Computed values

Q: What does DFT-PBEsol give for Au$_4$In [Imma] (remark: without LO-TO splitting)?
A: The highest Γ-point phonon frequency is 157 cm-1.

Q: What does SevenNet-0 (machine-learned potential) give for PdTa2O6 [Cmmm] (remark: without LO-TO splitting)?
A: The highest Γ-point phonon frequency is 837 cm-1.

Task: estimate the DFT-PBEsol result for BaAsF [Cmcm] (remark: without LO-TO splitting).
Answer: highest Γ-point phonon frequency 245 cm-1

Task: estimate the DFT-PBEsol result for Mn$_2$Hg$_5$Ga [Pbam] (remark: not the ground state; without LO-TO splitting).
Answer: highest Γ-point phonon frequency 249 cm-1

Q: What does DFT-PBEsol give for TaMoCo$_5$Ru [P4/mmm] (remark: without LO-TO splitting)?
A: The highest Γ-point phonon frequency is 270 cm-1.

Q: What does PET-MAD-S 1.6 (machine-learned potential) give for Zr$_3$Pd$_4$Sb$_4$ [I$\bar{4}$2m] (remark: without LO-TO splitting)?
A: The highest Γ-point phonon frequency is 209 cm-1.

Q: What does MACE-MPA-0 (machine-learned potential) give for Nb2BiN6 [C2/m] (remark: doubtful: it relaxed to a cell whose proportions differ from the given one's by over 8%; without LO-TO splitting)?
A: The highest Γ-point phonon frequency is 650 cm-1.

Task: estimate the MACE-MPA-0 (machine-learned potential) result for Mo2Fe3Co [P63/mmc] (remark: without LO-TO splitting).
Answer: highest Γ-point phonon frequency 308 cm-1

Q: What does MACE-MPA-0 (machine-learned potential) give for Cu3Ag2Zn [Cmmm] (remark: doubtful: it relaxed to a cell whose proportions differ from the given one's by over 8%; without LO-TO splitting)?
A: The highest Γ-point phonon frequency is 197 cm-1.

Q: What does DFT-PBEsol give for Ir$_6$CoSi$_7$ [P4/mmm] (remark: without LO-TO splitting)?
A: The highest Γ-point phonon frequency is 448 cm-1.

Q: What does DFT-PBEsol give for Ta$_3$Pd [Cmcm] (remark: without LO-TO splitting)?
A: The highest Γ-point phonon frequency is 193 cm-1.

Q: What does DFT-PBEsol give for Ti$_2$Co$_3$Al [R$\bar{3}$m] (remark: without LO-TO splitting)?
A: The highest Γ-point phonon frequency is 524 cm-1.

Q: What does DFT-r2SCAN give for CoNiAl [P3m1] (remark: doubtful; without LO-TO splitting)?
A: The highest Γ-point phonon frequency is 373 cm-1.

Q: What does MACE-MPA-0 (machine-learned potential) give for Cd2Be3S5 [I-4m2] (remark: without LO-TO splitting)?
A: The highest Γ-point phonon frequency is 565 cm-1.

Q: What does MACE-MPA-0 (machine-learned potential) give for PbBi$_2$O$_4$ [C2/m] (remark: without LO-TO splitting)?
A: The highest Γ-point phonon frequency is 456 cm-1.

Task: estimate the HSE12s result for TaW5 [C2/m] (remark: without LO-TO splitting).
Answer: highest Γ-point phonon frequency 232 cm-1

Task: estimate the DFT-PBEsol result for MgAs$_2$O$_6$ [P$\bar{4}$2$_1$m] (remark: without LO-TO splitting).
Answer: highest Γ-point phonon frequency 885 cm-1

Task: estimate the SevenNet-0+D3(BJ) (machine-learned potential) result for Ag$_2$InF$_5$ [Cmcm] (remark: without LO-TO splitting).
Answer: highest Γ-point phonon frequency 473 cm-1

Q: What does MACE-MPA-0 (machine-learned potential) give for ordered Fe$_3$Sn$_{0.5}$Si$_{0.5}$ [P4/mmm] (remark: without LO-TO splitting)?
A: The highest Γ-point phonon frequency is 323 cm-1.

Task: estimate the DFT-PBEsol result for FrKAlAgCl$_6$ [F$\bar{4}$3m] (remark: without LO-TO splitting).
Answer: highest Γ-point phonon frequency 320 cm-1

Task: estimate the MACE-MPA-0 (machine-learned potential) result for PdRu$_7$Ge$_4$ [P$\bar{3}$m1] (remark: without LO-TO splitting).
Answer: highest Γ-point phonon frequency 209 cm-1

Q: What does PET-OMAD-S (machine-learned potential) give for Ga$_7$N$_3$As$_3$Sb [Imm2] (remark: without LO-TO splitting)?
A: The highest Γ-point phonon frequency is 494 cm-1.

Task: estimate the SevenNet-l3i5 (machine-learned potential) result for La$_3$Mg$_4$Sc [P4/mmm] (remark: without LO-TO splitting).
Answer: highest Γ-point phonon frequency 201 cm-1

Task: estimate the PET-OMAD-S+D3(BJ) (machine-learned potential) result for C$_2$H$_3$N (ethanenitrile) [P2$_1$/c] (at 6 GPa) (remark: without LO-TO splitting).
Answer: highest Γ-point phonon frequency 3048 cm-1
Experiment gives C2H3N (P21/c) at ambient pressure a highest zone-centre phonon of 3000 cm⁻¹ (81 K, infrared transmission).